MACE-MPA-0 (machine-learned potential) gives Hf6Ga2Si in P4/mmm a lowest optical phonon at the zone centre (negative if imaginary) of 29.11 cm⁻¹.
r²SCAN predicts that Hg3STe3Zn in R3m (remark: doubtful: the gap is so narrow that the bands may be inverted) has a hole mass (harmonic mean over directions) of 0.159 m_e.
rev-vdW-DF2 gives SbSe2 in Pa-3 an energy of formation of -0.02 eV per atom.
r²SCAN predicts that C5SiSn2 in Pmm2 has a density of states within about 0.2 eV of the Fermi level of 0.227 states/eV per atom.
LDA (VWN) predicts that LuSeCl in Pmmn (remark: doubtful) has a hole mass (harmonic mean over directions) of 0.570 m_e.
r2SCAN-L gives Ga3Hf2 in P-1 a density of states within about 0.2 eV of the Fermi level of 0.554 states/eV per atom.
GGA-PBEsol gives BaHg2P2Sr in P-3m1 a density of states within about 0.2 eV of the Fermi level of 0.537 states/eV per atom.
HSE gives Ca8Ni3Pt in Pm (-2.4% strain along [001], no Poisson relaxation) a computed band gap of 0.00 eV.
As measured, AuIn (phase not stated) has a formation enthalpy of -10.8 kcal/mol, or -0.234 eV/atom (298.15 K). MACE-MPA-0 (machine-learned potential) gives AuIn in P21/m an energy of formation of -0.22 eV per atom.
r²SCAN gives β-Cl3NY2 in C2/m (+1.2% axial strain in the [010] direction) a longest distance from N to its first shell of neighbours of 2.303 Å and a mean transverse strain of -0.393 %.
GGA-PBEsol gives LaNiRuGe2 in I-4m2 a lattice constant a of 4.066 Å, a lattice constant c of 10.65 Å, a density of 8.375 g/cm³ and a mean distance to the nearest neighbour of 2.563 Å.
LDA gives Br2I2Sn in C2/c a mean electron mass of 0.88 electron masses.
HSE06@PBE predicts that Hf3N8Si3 in C2 has a computed smallest direct gap of 3.077 eV.
GFN1-xTB (tight binding) predicts that Cu8Si in I4/mmm has a bulk modulus of 81 GPa.
As measured, unstrained As2Te3 (C2/m) has a volume of 28.35 Å³/atom (300 K, diffraction). HSE06+D3 gives β-diarsenic tritelluride (+0.75% isotropic strain within the (0001) plane) a volume of 27.6 Å³ per atom.
r²SCAN gives RbS2Sc in P63/mmc a computed smallest direct gap of 2.908 eV.
HISS predicts that FePt2Rh in I-4m2 has a net moment of 1.39 μB per atom.
PBEsol+SOC predicts that FeMo3V4 in P4/mmm has a density of states within about 0.2 eV of the Fermi level of 0.693 states/eV per atom, a largest spin moment on one atom of 1.347 μB and a largest orbital moment on one atom, in size of 0.035 μB.
GGA-PBEsol predicts that Cu3Ti5 in P4/mmm has a bulk modulus of 138 GPa.
r²SCAN predicts that CrCs3O8 in I-42m has a volume of 18.2 Å³ per atom.
PET-MAD-S 1.6 (machine-learned potential) predicts that PbS2Se2Zn3 in Pmm2 (remark: without LO-TO splitting) has a top optical phonon of 293 cm⁻¹.
GGA-PBEsol predicts that CaGe3Te4 in Pm (remark: doubtful) has a mean electron mass of 0.19 electron masses.
GGA-PBEsol predicts that Co3GeHf2 in P63/mmc has a volume of 13.5 Å³ per atom.
GGA-PBEsol gives MnFe4 in C2/m a net moment of 1.85 μB per atom.
HSE gives Au2Ge in Fm-3m a volume of 19.5 Å³ per atom.
Measurements on SnO2 (P42/mnm) find a volume of 11.91 Å³/atom (diffraction). r²SCAN predicts that SnO2 in P21 has a volume of 22.0 Å³ per atom.
r²SCAN gives Ir9MoV2 in P4/mmm a computed band gap of 0.00 eV.
PET-OMAD-S (machine-learned potential) gives GeSi3Sn4 in P3m1 (+0.75% isotropic strain within the (0001) plane) an energy relative to the unstrained cell of 1.100 meV/atom and a mean in-plane stress, positive in tension of 0.850 GPa.
GGA-PBEsol predicts that Cu3O4Pb in Pc has a volume of 12.3 Å³ per atom.
HSE06+D3 gives BiCl4Cu2S2Sb in Amm2 a computed band gap of 1.44 eV.
WC gives CoMgPb in P4/nmm (remark: doubtful: it includes the strain energy of another functional's geometry) an energy of formation of 0.07 eV per atom.
HSE predicts that Cd7SeTe7Zn in R3m has a computed smallest direct gap of 1.252 eV.